First-principles data

When trigonal ordered Hf0.5Zr0.5Se1.5Te0.5 [P3m1] ((0001) plane strained biaxially by +1%) is calculated with optPBE-vdW, the density of states within about 0.2 eV of the Fermi level is 0.170 states/eV per atom, the energy relative to the unstrained cell is 1.640 meV/atom and the mean in-plane stress, positive in tension is 1.042 GPa. When hexagonal Ti2CuAg3 [P-6m2] is calculated with vdW-DF-cx, the volume is 16 Å³/atom. We ran HSE06 on HgAl2PbBr4 [C2/m] (on the lattice of HgTl2PbBr4) (remark: doubtful) and found that its calculated band gap is 0.3 eV. We ran r2SCAN+D4 on Ra3BaO4 [Cmmm] (on the lattice of Ra3SrO4) and found that its lowest optical phonon at the zone centre (negative if imaginary) is 39.74 cm⁻¹, its mean electronic relative permittivity is 3.963 and its long-wavelength refractive index (mean over directions) is 1.991. When tetragonal TaPd2 [I4/mmm] is calculated with PET-OMAD-S (machine-learned potential), the elastic constant C11 is 233.2 GPa, the elastic constant C12 is 253.9 GPa, the elastic constant C13 is 143.6 GPa, the elastic constant C33 is 362.4 GPa and the elastic constant C44 is 84.60 GPa. Experiment gives LaSF (P4/nmm) a band gap of 2.71 eV (powder, diffuse reflectance). When LaSF [P4/nmm] is calculated with B1WC, the calculated smallest direct gap is 2.429 eV. We ran r2SCAN on MnCo2Al [Fm-3m] and found that its calculated band gap is 0.0 eV. We ran r2SCAN-L on hexagonal CePt5 [P6/mmm] and found that its magnetic moment is 0.1 μB/atom. When tetragonal AlHfBi [P4/nmm] is calculated with PET-OMat-S (machine-learned potential), the volume is 23 Å³/atom. We ran PBEsol on rhombohedral Ba2BN2H [R-3m] (remark: doubtful) and found that its electron effective mass is 0.95 m_e. When ZnWS4 [C2/c] is calculated with rVV10, the mean distance from the S site to its first shell of neighbours is 2.407 Å. When HfTiSe6 [Pm] (on the lattice of HfTiS6) is calculated with r2SCAN, the density of states within about 0.2 eV of the Fermi level is 0.163 states/eV per atom. We ran PBEsol on tetragonal RbNaS [P4/nmm] (remark: without LO-TO splitting) and found that its highest zone-center phonon is 221 cm-1. When Fr2ScInI6 [Fm-3m] (on the lattice of Fr2YInI6) is calculated with r2SCAN+D3(BJ)-ATM (remark: without LO-TO splitting), the highest zone-center phonon is 185 cm-1. Experiment gives LiCoO2 (R-3m) a thermal conductivity of 4 W/(m K) (polycrystal, 280 K, steady-state). When O3-LiCoO2 is calculated with PET-MAD-S 1.6+D3(BJ) (machine-learned potential), the mean lattice thermal conductivity at 300 K is 26.20 W/(m K), the lattice thermal conductivity across the c axis at 300 K is 35.68 W/(m K), the lattice thermal conductivity along the c axis at 300 K is 7.248 W/(m K) and the mean lattice thermal conductivity at 300 K with a single isotope of each element is 26.67 W/(m K). When rhombohedral CuZn5 [R32] is calculated with HSE06, the volume is 14 Å³/atom. We ran PET-MAD-S 1.6 (machine-learned potential) on tetragonal Li4Rh4PbSi3 [I4mm] (remark: without LO-TO splitting) and found that its highest zone-center phonon is 435 cm-1. When monoclinic FrAu2CuSe2 [C2/m] ([010] axis strained uniaxially by +2%) is calculated with PBEsol (remark: doubtful), the static dielectric constant is 9. We ran r2SCAN-L on tetragonal VMo2B2 [P4/mbm] and found that its density of states within about 0.2 eV of the Fermi level is 0.506 states/eV per atom. When Ag2NaAsSe4 [I-4] is calculated with PBEsol (remark: without LO-TO splitting), the highest zone-center phonon is 260 cm-1. When monoclinic NaF2 [C2/m] is calculated with PBEsol, the static dielectric constant is 13. We ran HSE06 on monoclinic Tl2BaSn2Te4 [C2/m] and found that its volume is 37 Å³/atom. We ran HISS+SOC on tetragonal MgGeP2 [I-42d] ((100) biaxial strain, ε_∥ = +2%, ε_⊥ = 0) (remark: without LO-TO splitting) and found that its highest zone-center phonon is 386 cm-1. When 2H-BaNiO3 [P63/mmc] ((0001) biaxial strain, ε_∥ = +3%, ε_⊥ = 0) is calculated with r2SCAN (remark: without LO-TO splitting), the highest zone-center phonon is 630 cm-1. We ran PBEsol on tetragonal BaPtIn5 [P4/mmm] and found that its calculated band gap is 0.0 eV. When monoclinic BiSbV2O8 [P2] is calculated with LDA, the volume is 14 Å³/atom. When Mg3Y2Zr [P4/mmm] is calculated with r2SCAN, the density of states within about 0.2 eV of the Fermi level is 0.939 states/eV per atom, the Drude plasma energy (mean over directions) is 2.059 eV, the Drude plasma energy (in the basal plane) is 2.160 eV, the Drude plasma energy (along c) is 1.839 eV, the resistivity times mean free path, ρλ (mean over directions) is 31.05 10⁻¹⁶ Ω m² and the resistivity times mean free path, ρλ (in the basal plane) is 27.38 10⁻¹⁶ Ω m². When Ta2PtPd [Cmmm] (+0.5% biaxial strain in the (001) plane) is calculated with BEEF-vdW, the lowest optical phonon at the zone centre (negative if imaginary) is 57.81 cm⁻¹. When NbFe4 [I4/mmm] is calculated with r2SCAN, the density is 8.112 g/cm³, the mean distance to the nearest neighbour is 2.531 Å, the lattice constant a is 2.989 Å, the lattice constant c is 14.49 Å and the mean distance from the Nb site to its 8 nearest neighbours is 2.640 Å. We ran r2SCAN on trigonal GaAl5PAs5 [P3m1] ((0001) plane strained biaxially by +2.4%) and found that its lowest optical phonon at the zone centre (negative if imaginary) is 45.55 cm⁻¹, its mean electronic relative permittivity is 8.683 and its long-wavelength refractive index (mean over directions) is 2.947. When tetragonal WMo2Cr [P4mm] is calculated with r2SCAN, the lattice constant a is 3.086 Å, the lattice constant c is 6.171 Å, the density is 12.09 g/cm³, the mean distance to the nearest neighbour is 2.654 Å and the mean distance from Mo to its 8 nearest neighbours is 2.687 Å. When orthorhombic Mg2MnHf3Ir6 [Immm] is calculated with r2SCAN+rVV10, the density of states within about 0.4 eV of the Fermi level is 0.221 states/eV per atom, the spin polarisation near the Fermi level is 27.95 % and the largest spin moment on one atom is 4.169 μB.